Computed values

PET-OMat-S (machine-learned potential) run on GaTaCGe (space group P3m1) finished: min. optical phonon freq. at Γ (imag. as negative) = -57.21 cm-1
r2SCAN+D3(BJ) run on rock-salt RbBr (space group Fm-3m), -3% uniaxial strain along [001] finished: hole effective mass m_h* harmonically averaged over directions = 1.319 m₀, total energy per atom referenced to zero strain = 5.158 meV per atom, uniaxial stress (tension positive) = -1.421 GPa
PBE+D3(BJ) run on TaWS3Te (space group P3m1, no. 156) finished: D(E) averaged from about 0.2 eV below to about 0.2 eV above E_F = 0.425 states/eV per atom
PET-OMAD-S (machine-learned potential) run on In2GaS3 (space group P-3m1, no. 164) finished: min. optical phonon freq. at Γ (imag. as negative) = 59.08 cm-1
AM05 run on HfNbSe2Te2, sheet finished: D(E) averaged from about 0.2 eV below to about 0.2 eV above E_F = 0.514 states/eV per atom
PET-MAD-S 1.6 (machine-learned potential) run on InGa2N3 (space group P63mc, no. 186), under biaxial strain of -1.5% in the (0001) plane finished: total energy per atom referenced to zero strain = 6.532 meV per atom, average of the two in-plane principal stresses (tension taken as positive) = -5.580 GPa
CHGNet 0.3.0 (machine-learned potential) run on Al2AsSb (space group R3m, no. 160), under biaxial strain of -2% in the (11-20) plane (remark: without LO-TO splitting) finished: maximum zone-center phonon frequency (no LO-TO splitting) = 272 cm-1
PBE0 run on InGa3N4 (space group P-4m2) finished: calculated minimum vertical band gap = 2.782 eV [observed: In0.25Ga0.75N (alloy, wurtzite, P63mc): band gap = 2.71 eV (film, spectroscopic ellipsometry)]
r2SCAN meta-GGA run on LaSc2S4Br (space group P4/mmm), +4.5% shear strain between [001] and [100] finished: hole effective mass m_h* harmonically averaged over directions = 0.624 m₀, total energy per atom referenced to zero strain = 1.442 meV per atom, shear stress τ = 0.351 GPa
MACE-MPA-0 (machine-learned potential) run on PbNi2O3 (space group Cmmm, no. 65) (remark: doubtful: it relaxed to a cell whose proportions differ from the given one's by over 8%) finished: volume per atom = 15 Å3/atom
r2SCAN meta-GGA run on Sr2AlNbO6 (space group P4/mmm, no. 123) (remark: doubtful: it includes the strain energy of another functional's geometry) finished: formation enthalpy = -3.3 eV/atom
PBE+D3 run on Hg2SeTe (space group R3m, no. 160), at a pressure of 3 GPa finished: volume per atom = 31 Å3/atom
GGA-PBEsol run on GeSi5C6 (space group Cm, no. 8), cell parameters taken from PbSi5C6 finished: hole effective mass m_h* harmonically averaged over directions = 0.438 m₀
GGA-PBEsol run on Sn2GeSiO8 (space group Cmmm), -3% uniaxial strain along [010] finished: hole effective mass m_h* harmonically averaged over directions = 1.300 m₀, total energy per atom referenced to zero strain = 14.40 meV per atom, uniaxial stress (tension positive) = -14.90 GPa
PBE+U run on K2TlFeF6 (space group Fm-3m, no. 225) finished: a-axis lattice constant = 9.151 angstrom
r2SCAN meta-GGA run on CaZn2Cu3 (space group Cmmm, no. 65), uniaxial strain ε = +1.5% along [100] finished: volume per atom = 16 Å3/atom